DFT results

Ti3Cu4 (space group I4/mmm, tetragonal) (-1% uniaxial strain along [001]) was studied in PBEsol+SOC, where its calculated electronic band gap equals 0.0 eV.

Within HSE12s+SOC, Ta2Nb2CN (space group P3m1, trigonal) (+2% biaxial strain in the (11-20) plane) is found to have a calculated electronic band gap of 0.0 eV.

Al4SiC4 (space group P63mc, hexagonal) (+2% uniaxial strain along [1-100]) was studied in HSE06, where its calculated electronic band gap equals 1.8 eV. Experimentally, unstrained Al4SiC4 (hexagonal wurtzite-type Al4SiC4, P63mc) has a band gap of 2.5 eV (phase modulated spectroscopic ellipsometry).

V2MoO8 (space group Cmm2, orthorhombic) (+2% uniaxial strain along [100]) was studied in MGGAC, where its calculated electronic band gap equals 1.3 eV.

Within HSEsol, YSc3Hf4Ag4 (space group Cm, monoclinic) is found to have a calculated electronic band gap of 0.0 eV.

GaAl2As2Sb (space group I-4m2, tetragonal) (+2.25% uniaxial strain along [100]) was studied in DD-r²SCANH, where its calculated electronic band gap equals 1.5 eV.

Li2InGaSe2Te2 (space group C2, monoclinic) was studied in r²SCAN+rVV10, where its calculated electronic band gap equals 2.2 eV.

Within HSE06, AgAlTe2 (space group P3m1) is found to have a calculated electronic band gap of 0.5 eV. In experiments on AgAlTe2 (chalcopyrite, I-42d), the band gap is 2.27 eV (direct).

Within PBEsol, CaGa2SiN4 (space group I-42m, tetragonal) (at 3 GPa) is found to have a calculated electronic band gap of 1.9 eV.

BaAgSeF (space group P4/nmm, tetragonal) was studied in AM05, where its calculated electronic band gap equals 1.2 eV.

CsAuCdTe2 (space group Cmme, orthorhombic) was studied in HSE06, where its calculated electronic band gap equals 2.6 eV.

Within LDA, FeTaF6 (space group Fm-3m) is found to have a calculated electronic band gap of 0.0 eV.

Sc3InN4 (space group P4/mmm, tetragonal) (+1% uniaxial strain along [001]) was studied in HSEsol, where its calculated electronic band gap equals 1.3 eV.

Within CAM-B3LYP, SrO (space group P63mc) is found to have a calculated electronic band gap of 6.9 eV. As measured, SrO (phase not stated) has a band gap of 5.7 eV (indirect, approximate).

NiAu (space group P4/nmm, tetragonal) (at 2 GPa) was studied in r²SCAN, where its calculated electronic band gap equals 0.0 eV.

Ca4As2ClBr (space group P2/m, monoclinic) was studied in HSE12s, where its calculated electronic band gap equals 2.1 eV.